formula  symmetry  system  theory  remark  cell volume per atom [A^3/atom]  expt.
VMoS2Se2  P-6m2  -  rVV10  -  19.5  -
SrRhGa  P4/nmm  (001)-plane biaxial strain: +1.5%  HISS  -  24.6  -
BeCdSe2  Pmn21  -  PBEsol  -  21.7  -
AgZnScSe3  Cm  -  OFR2  -  25.3  -
CuSb2  Pnnm  -  SCAN+rVV10  -  22.5  -
K2TiRuO6  Fm-3m  -  WC  -  11.6  -
LaSc2H3At6  Cm  -  rVV10  -  28.1  -
CoAuIn  Imma  -  PBEsol  -  17.8  -
MgHg2Zn5Te8  P3m1  -  r2SCAN  -  30.9  -
SiTe2  I-42d  -  SCAN+rVV10  -  33.3  -
W3Cu2  I4/mmm  -  mBEEF  -  14.0  -
F  R-3m  at 4 GPa  HSE06+D3  doubtful: two programs disagree under rVV10  12.0  -
PdNiGa  P4/nmm  -  LDA  -  12.8  -
GaAlB2P4  Pm  (100)-plane biaxial strain: -1.6%  r2SCAN  -  15.5  -
MgYGaSn  Pmmm  -  r2SCAN  -  22.4  -
K4HClBr2  P2/m  +1.5% biaxial strain in the (001) plane  PBEsol  -  31.6  -
tetradymite-type Bi2Se2Te  -  (0001)-plane biaxial strain: -1.5%  GFN1-xTB (tight binding)  -  27.0  unstrained Bi2Se2Te (R-3m): volume = 29.43 Å³/atom (diffraction)
Si3GeSn2  I-4m2  +1% biaxial strain in the (001) plane  PET-OMat-S (machine-learned potential)  -  26.2  -
ScAgZnAl  F-43m  (001)-plane biaxial strain: +3%  HSE06  -  17.6  -
MgScCu2  Fm-3m  +1% biaxial strain in the (111) plane  SevenNet-l3i5 (machine-learned potential)  -  16.2  -
Zr2CN  P4mm  -  vdW-DF2  -  13.3  -
CaCoSn  P4/nmm  -  r2SCAN  -  23.2  -
YRhTe  F-43m  -  PBEsol  -  22.4  -
delafossite PdCoO2  R-3m  -  PBEsol  -  10.1  -